Calculations on the (010) surface of ScTaO4 [Pnc2] (ending in O over O and ScTa, from the bulk band edges) with r2SCAN yield an ionization potential of 8.94 eV.
Calculations on the (001) surface of Ag2B2SeS3 [C2] (ending in Ag over Se, from the bulk band edges) with HSE06 yield an ionization potential of 5.34 eV.
With r2SCAN, we obtain for the (112) surface plane of Zr3GeO8 [I-42m] (outermost layer 2 O, subsurface O, from the bulk band edges) an ionization potential of 8.29 eV.
With HSE06, we obtain for the (100) surface plane of CoCs3Br5 [I4/mcm] (outermost layer Cs, subsurface 2 Br, from the bulk band edges) an ionization potential of 6.36 eV.
Calculations on the (100) surface plane of CsOH·3H2O [P2_1/c] (outermost layer 2 H, subsurface 2 O, from the bulk band edges) with HSE06 yield an ionization potential of 7.04 eV.
Calculations on the (10-12) surface plane of Zn2CaP2 [P-3m1] (outermost layer P, subsurface Zn, from the bulk band edges) with r2SCAN yield an ionization potential of 4.53 eV. As measured, Zn2CaP2 (P-3m1) has an ionisation energy of 5 eV (powder, photoelectron yield spectroscopy).
Calculations on the (001) surface plane of SnSO4 (stannous sulfate) [P-1] (outermost layer half a layer of O, subsurface S, from the bulk band edges) with HSE06 yield an ionization potential of 7.01 eV.
With HSE06, we obtain for the (110) surface of Cu2MnGeS4 [Pmn21] (ending in MnS over CuS, from the bulk band edges) an ionization potential of 5.70 eV.
Calculations on the (010) surface of CrAsO4 [Pnma] (ending in half a plane of Cr over O, from the bulk band edges) with r2SCAN+U yield an ionization potential of 6.16 eV.
Calculations on the (100) surface of Cu2MgO3 [Pmmn] (ending in Cu2MgO3 over Cu2MgO3, from the bulk band edges) with HSE06 yield an ionization potential of 5.63 eV.
With HSE06, we obtain for the (100) surface plane of SrAl4O7 (strontium dialuminate) [C2/c] (outermost layer half a layer of SrO, subsurface AlO2, from the bulk band edges) an ionization potential of 6.20 eV.
Calculations on the (01-12) surface plane of BaCo2(AsO4)2 (BCAO) [R-3] (outermost layer O, subsurface Co, from the bulk band edges) with r2SCAN+U yield an ionization potential of 6.26 eV.
Calculations on the (10-11) surface plane of MoV3O6 [R3] (outermost layer O, subsurface V, O and V, from the bulk band edges) with r2SCAN+U yield an ionization potential of 4.87 eV.
Calculations on the (01-12) surface plane of huntite-type cerium scandium borate (outermost layer half a layer of O, subsurface ScB, half a layer of O and O, from the bulk band edges) with HSE06 yield an ionization potential of 5.87 eV.
With r2SCAN+rVV10, we obtain for the (001) surface plane of AuYBaTeSe2 [Cmcm] (outermost layer half a layer of BaAuTe, subsurface Se, from the bulk band edges) an ionization potential of 4.92 eV.
With HSE06, we obtain for the (100) surface of BaZrSi2O7 [P21/c] (ending in O over O and Si, from the bulk band edges) an ionization potential of 8.07 eV.
Calculations on the (01-18) surface of CdInAsS [R3m] (ending in CdInAsS over CdInAsS, from the bulk band edges) with HSE06 yield an ionization potential of 5.61 eV.
Calculations on the (001) surface of Sb2S3 [P-1] (ending in S over S and Sb, from the bulk band edges) with HSE06 yield an ionization potential of 5.92 eV.
Calculations on the (010) surface plane of PtOF2 [Pca2_1] (outermost layer F, subsurface F and Pt, from the bulk band edges) with HSE06 yield an ionization potential of 10.46 eV.
With r2SCAN+rVV10, we obtain for the (100) surface plane of Ga4Sb3As [P-43m] (outermost layer half a layer of SbAs, subsurface 2 Ga, from the bulk band edges) an ionization potential of 4.78 eV.
Calculations on the (110) surface plane of CsH3P2O6 [P-1] (outermost layer H, subsurface O, from the bulk band edges) with r2SCAN yield an ionization potential of 6.09 eV.
With r2SCAN, we obtain for the (102) surface plane of alpha-silver antimony sulfide [C2/c] (outermost layer S, subsurface S and Ag2Sb2, from the bulk band edges) an ionization potential of 5.69 eV.
Calculations on the (101) surface of Ba2CaO2F2 [I4/mmm] (ending in CaO over F, from the bulk band edges) with r2SCAN yield an ionization potential of 3.86 eV.
Calculations on the (100) surface of Mg2TaN3 [Cmc21] (ending in Mg over N, from the bulk band edges) with r2SCAN yield an ionization potential of 4.97 eV.